europium(II) carbonate (#186)
functional: r2SCAN+rVV10
maximum magnetic moment on an individual atom: 6.77 Bohr magnetons
net magnetization: 1.30 T
energy by which FM order is favored over the best competing order: 4 meV per magnetic atom

CrCoY2O6 (#14)
functional: r2SCAN meta-GGA
maximum magnetic moment on an individual atom: 2.34 Bohr magnetons
net magnetization: 0.33 T
energy by which FM order is favored over the best competing order: 27 meV per magnetic atom

MnCd2S3 (#8)
functional: r2SCAN meta-GGA
maximum magnetic moment on an individual atom: 4.21 Bohr magnetons
net magnetization: 0.00 T
energy by which FM order is favored over the best competing order: -63 meV per magnetic atom

rutile PdF2 (P42/mnm)
functional: DFT (PBE)
maximum magnetic moment on an individual atom: 1.11 Bohr magnetons
net magnetization: 0.00 T
energy by which FM order is favored over the best competing order: -141.8 meV per magnetic atom

Ni3Cu2Na5O10 (#12)
functional: r2SCAN+U
remark: the magnetic order is undecided
maximum magnetic moment on an individual atom: 1.01 Bohr magnetons
net magnetization: 0.06 T
energy by which FM order is favored over the best competing order: -1 meV per magnetic atom

RbEuV2O7 (R3)
functional: r2SCAN meta-GGA
maximum magnetic moment on an individual atom: 5.92 Bohr magnetons
net magnetization: 0.34 T
energy by which FM order is favored over the best competing order: 3 meV per magnetic atom

BaFe2O4·H2O (#8)
functional: r2SCAN+rVV10
maximum magnetic moment on an individual atom: 3.44 Bohr magnetons
net magnetization: 0.00 T
energy by which FM order is favored over the best competing order: -474 meV per magnetic atom

NiCoMn (#129)
functional: r2SCAN meta-GGA
maximum magnetic moment on an individual atom: 3.52 Bohr magnetons
net magnetization: 2.06 T
modulus of the electron spin polarization P(EF): 35 %
energy by which FM order is favored over the best competing order: 13 meV per magnetic atom

PtCoS2Br2 (#164)
functional: r2SCAN+rVV10
remark: the magnetic order is undecided
maximum magnetic moment on an individual atom: 2.56 Bohr magnetons
net magnetization: 0.27 T
energy by which FM order is favored over the best competing order: 0.0 meV per magnetic atom

Cr2MnSe4 (#227)
functional: r2SCAN+rVV10
maximum magnetic moment on an individual atom: 4.21 Bohr magnetons
net magnetization: 0.86 T
energy by which FM order is favored over the best competing order: 35 meV per magnetic atom

VBrCl (#57)
functional: r2SCAN+U+rVV10
maximum magnetic moment on an individual atom: 2.47 Bohr magnetons
net magnetization: 0.00 T
energy by which FM order is favored over the best competing order: -119 meV per magnetic atom

TcCoO3 (#1)
functional: r2SCAN meta-GGA
maximum magnetic moment on an individual atom: 2.45 Bohr magnetons
net magnetization: 0.00 T
energy by which FM order is favored over the best competing order: -172 meV per magnetic atom

CrSrO2 (#123)
functional: r2SCAN+rVV10
maximum magnetic moment on an individual atom: 2.71 Bohr magnetons
net magnetization: 0.00 T
energy by which FM order is favored over the best competing order: -346.2 meV per magnetic atom

Cr2Eu4N5H3 (#47)
functional: r2SCAN meta-GGA
maximum magnetic moment on an individual atom: 6.33 Bohr magnetons
net magnetization: 2.08 T
modulus of the electron spin polarization P(EF): 100 %
energy by which FM order is favored over the best competing order: 42 meV per magnetic atom

Ga2Fe2GeN5 (#1)
functional: r2SCAN meta-GGA
maximum magnetic moment on an individual atom: 3.39 Bohr magnetons
net magnetization: 0.00 T
energy by which FM order is favored over the best competing order: -200.4 meV per magnetic atom

sodium nickel oxide (#9)
functional: r2SCAN+U
remark: the magnetic order is undecided
maximum magnetic moment on an individual atom: 1.01 Bohr magnetons
net magnetization: 0.30 T
energy by which FM order is favored over the best competing order: 0.0 meV per magnetic atom
experimental value: NaNiO2 (monoclinic Jahn-Teller distorted layered structure, C2/m): ordered moment 1 μB (powder, for Ni, neutron diffraction)